Computed values

orthorhombic Sr3MgNi4O8 (space group Pmmm, no. 47) by PBE+U => lattice constant a 3.273 Å, lattice constant b 4.061 Å, cell parameter along the c axis 15.71 Å
SnZrWS6 (space group P3m1) by rev-vdW-DF2 => volume per atom 21 Å3/atom
tetragonal Y2SiWO8 (space group I-4, no. 82), +0.5% [001] uniaxial strain by PET-OMat-S (machine-learned potential) => ΔE vs. the undeformed cell 0.159 meV atom⁻¹, uniaxial normal stress (compression negative) 0.868 GPa
NaCl-type strontium monoselenide, (001) plane strained biaxially by +2% by PBE0 => calculated Eg (direct) 4.380 eV [measured: unstrained SrSe (NaCl structure, Fm-3m): smallest direct gap 4.47 eV (2 K, at X)]
trigonal InAl2As3 (space group P3m1, no. 156) by DFT (LDA) => formation energy 0.1 eV per atom
cubic YAg4In (space group F-43m, no. 216), (001) plane strained biaxially by -1% by PET-MAD-S 1.6 (machine-learned potential) => volume per atom 20 Å3/atom
rhombohedral ordered Cd0.2Zn0.8S (space group R3m, no. 160) by PET-OMat-S (machine-learned potential) => G_Hill 29.11 GPa, VRH-averaged elastic modulus E 75.96 GPa, Poisson's ratio νH in the Hill approximation 0.305, longitudinal wave velocity of the polycrystalline aggregate 4.992 km/s, polycrystalline transverse sound velocity 2.645 km/s, Debye temperature (elastic) 317.4 K
monoclinic NbWAsP3 (space group Cm, no. 8), (001) plane strained biaxially by -1.2% by DFT-PBE => density of states N(E) averaged over approximately EF ± 0.2 eV 0.368 states/eV per atom
HfCl4 (space group P2/c) by r2SCAN+D3(BJ) => lattice constant a 6.286 Å, lattice constant b 7.317 Å, cell parameter along the c axis 6.168 Å, mass density 3.964 g/cm3, average nearest-neighbor distance 2.368 Å, conventional-cell β 108.9 deg [measured: a = 6.327, b = 7.377, c = 6.2 Å (diffraction, on the paper's own axes), density 3.9 g/cm³]
tetragonal Ba2PbSnO6 (space group P4/mmm, no. 123), (001) plane strained biaxially by -1.5% by DFT-PBE => lattice constant a 4.210 Å, cell parameter along the c axis 8.632 Å, mass density 7.562 g/cm3, average nearest-neighbor distance 2.271 Å, shortest Sn nearest-neighbour distance 2.078 Å, distance from Sn to its farthest first-shell neighbor 2.105 Å
6H-carborundum (space group P63mc, no. 186), initial structure: P63mc by GFN1-xTB (tight binding) => energy relative to the C2/m phase -468.4 meV atom⁻¹
hexagonal tungsten disulphide (WS2) (space group P63/mmc, no. 194), (0001) plane strained biaxially by +2.4% by PBE+D3(BJ) => lowest zone-center optical phonon frequency (negative if imaginary) 28.36 cm^-1, direction-averaged optical dielectric constant 11.94 [measured: unstrained WS2 (3R, R3m): electronic permittivity 6.8 (along c, 77 K, derived from reflectance at 0.83 um, liquid-nitrogen temperature)]
trigonal MoTiS4 (space group P-3m1, no. 164) by optB88-vdW => density of states N(E) averaged over approximately EF ± 0.4 eV 0.197 states/eV per atom
orthorhombic ordered Sn0.2Si0.3Ge0.5 (space group Imm2, no. 44), +3% [010] uniaxial strain by DFT (r2SCAN) => volume per atom 24 Å3/atom
Au6SnGe (space group Pmm2) by PET-OMAD-S (machine-learned potential) => lowest zone-center optical phonon frequency (negative if imaginary) 40.85 cm^-1
PdAg2ZnAl4 (space group Amm2), +0.8% biaxial strain in the (010) plane by DFT-PBEsol => distance from Ag to its farthest first-shell neighbor 2.995 Å, (010) out-of-plane strain -0.888 %